Computed values

[r2SCAN+U] Cs3NiO6 in P-1: maximum local magnetic moment = 0.81 μ_B, Js = 0.15 T
[DFT (r2SCAN)] SnPbEu6O2 in Fm-3m: maximum local magnetic moment = 6.69 μ_B, Js = 1.94 T, abs((N_↑ − N_↓)/(N_↑ + N_↓)) at EF = 97 %, energy advantage of parallel spin alignment over the best alternative arrangement = 25 meV per magnetic atom
[DFT (r2SCAN)] La2Mn2I in P63/mmc: maximum local magnetic moment = 3.50 μ_B, Js = 0.00 T, abs((N_↑ − N_↓)/(N_↑ + N_↓)) at EF = 0.0 %, energy advantage of parallel spin alignment over the best alternative arrangement = -300 meV per magnetic atom
[DFT (r2SCAN)] IrCrV4Si2 in Pm: maximum local magnetic moment = 1.17 μ_B, Js = 0.04 T, abs((N_↑ − N_↓)/(N_↑ + N_↓)) at EF = 8 %
[DFT (r2SCAN)] monoclinic V2O3: maximum local magnetic moment = 1.42 μ_B, abs((N_↑ − N_↓)/(N_↑ + N_↓)) at EF = 0.0 % [lab value: ordered moment 1.2 μB (for V, neutron diffraction)]
[DFT (r2SCAN)] monoclinic NiCo2Se4 in C2/m: maximum local magnetic moment = 0.93 μ_B, Js = 0.00 T, abs((N_↑ − N_↓)/(N_↑ + N_↓)) at EF = 0.0 %, energy advantage of parallel spin alignment over the best alternative arrangement = -41 meV per magnetic atom
[DFT (r2SCAN)] CoFeP in P4/nmm: maximum local magnetic moment = 2.43 μ_B, Js = 0.00 T, abs((N_↑ − N_↓)/(N_↑ + N_↓)) at EF = 0.0 %, energy advantage of parallel spin alignment over the best alternative arrangement = -14.2 meV per magnetic atom
[DFT (r2SCAN)] NaMn3O6 in Cmcm (remark: the magnetic order is undecided): maximum local magnetic moment = 3.18 μ_B, Js = 0.00 T, energy advantage of parallel spin alignment over the best alternative arrangement = -25 meV per magnetic atom
[DFT (r2SCAN)] Ba3AsTe in Fddd: maximum local magnetic moment = 0.04 μ_B, Js = 0.05 T, abs((N_↑ − N_↓)/(N_↑ + N_↓)) at EF = 34 %, energy advantage of parallel spin alignment over the best alternative arrangement = 27 meV per magnetic atom
[DFT (r2SCAN)] Fe8TiZr3 in R3m: maximum local magnetic moment = 2.53 μ_B, Js = 0.94 T, abs((N_↑ − N_↓)/(N_↑ + N_↓)) at EF = 4 %
[r2SCAN+U] FeLu2Li2O5 in Cm: maximum local magnetic moment = 3.39 μ_B, Js = 0.00 T, energy advantage of parallel spin alignment over the best alternative arrangement = -20 meV per magnetic atom
[DFT (r2SCAN)] NbCuBa2O6 in R-3m: maximum local magnetic moment = 1.03 μ_B, Js = 0.17 T, energy advantage of parallel spin alignment over the best alternative arrangement = 7 meV per magnetic atom
[DFT (r2SCAN)] ZrMn2P2 in I4/mmm: maximum local magnetic moment = 2.12 μ_B, Js = 0.00 T, abs((N_↑ − N_↓)/(N_↑ + N_↓)) at EF = 0.0 %, energy advantage of parallel spin alignment over the best alternative arrangement = -14 meV per magnetic atom
[r2SCAN+U+rVV10] CoCr2Br6 in Pnnm: maximum local magnetic moment = 3.56 μ_B, Js = 0.25 T, energy advantage of parallel spin alignment over the best alternative arrangement = -24.5 meV per magnetic atom
[r2SCAN+U] Co2RbO3 in Cc: maximum local magnetic moment = 2.72 μ_B, Js = 0.13 T, energy advantage of parallel spin alignment over the best alternative arrangement = -133 meV per magnetic atom
[DFT (r2SCAN)] ScCrO3 in Pnma: maximum local magnetic moment = 2.32 μ_B, Js = 0.00 T, energy advantage of parallel spin alignment over the best alternative arrangement = -21.5 meV per magnetic atom [lab value: ordered moment 2.7 μB (for Cr, 1.5 K, neutron powder diffraction)]
[DFT (r2SCAN)] TcCrLaBaO6 in F-43m: maximum local magnetic moment = 2.25 μ_B, Js = 0.00 T, energy advantage of parallel spin alignment over the best alternative arrangement = -258 meV per magnetic atom
[r2SCAN+U+rVV10] CsMoCl3 in C2/c: maximum local magnetic moment = 2.74 μ_B, Js = 0.00 T, energy advantage of parallel spin alignment over the best alternative arrangement = -89.8 meV per magnetic atom
[DFT (r2SCAN)] NiSr in P6_3/mmc: maximum local magnetic moment = 0.47 μ_B, Js = 0.01 T, abs((N_↑ − N_↓)/(N_↑ + N_↓)) at EF = 4 %, energy advantage of parallel spin alignment over the best alternative arrangement = -11 meV per magnetic atom
[DFT (r2SCAN)] pyrolusite (MnO2): maximum local magnetic moment = 2.39 μ_B, Js = 0.00 T, energy advantage of parallel spin alignment over the best alternative arrangement = -58.7 meV per magnetic atom [lab value: ordered moment 2.34 μB (for Mn)]
[DFT (r2SCAN)] Fe2CeP2 in I4/mmm: maximum local magnetic moment = 0.89 μ_B, Js = 0.05 T, abs((N_↑ − N_↓)/(N_↑ + N_↓)) at EF = 10 %, energy advantage of parallel spin alignment over the best alternative arrangement = -1 meV per magnetic atom
[DFT (PBE)] AuEu in Pm-3m: maximum local magnetic moment = 6.81 μ_B, Js = 1.59 T, abs((N_↑ − N_↓)/(N_↑ + N_↓)) at EF = 38 %, energy advantage of parallel spin alignment over the best alternative arrangement = 3 meV per magnetic atom
[DFT (r2SCAN)] NiRb2F5 in P4/mmm (remark: the magnetic order is undecided): maximum local magnetic moment = 0.81 μ_B, Js = 0.00 T
[r2SCAN+U] FeO in I4_1/acd: maximum local magnetic moment = 3.39 μ_B, Js = 0.00 T, energy advantage of parallel spin alignment over the best alternative arrangement = -62 meV per magnetic atom [lab value: FeO (Fm-3m): ordered moment 4.03 μB (for Fe, for the composition Fe₀.₉₉O, at 8 K, by neutron diffraction, on a powder)]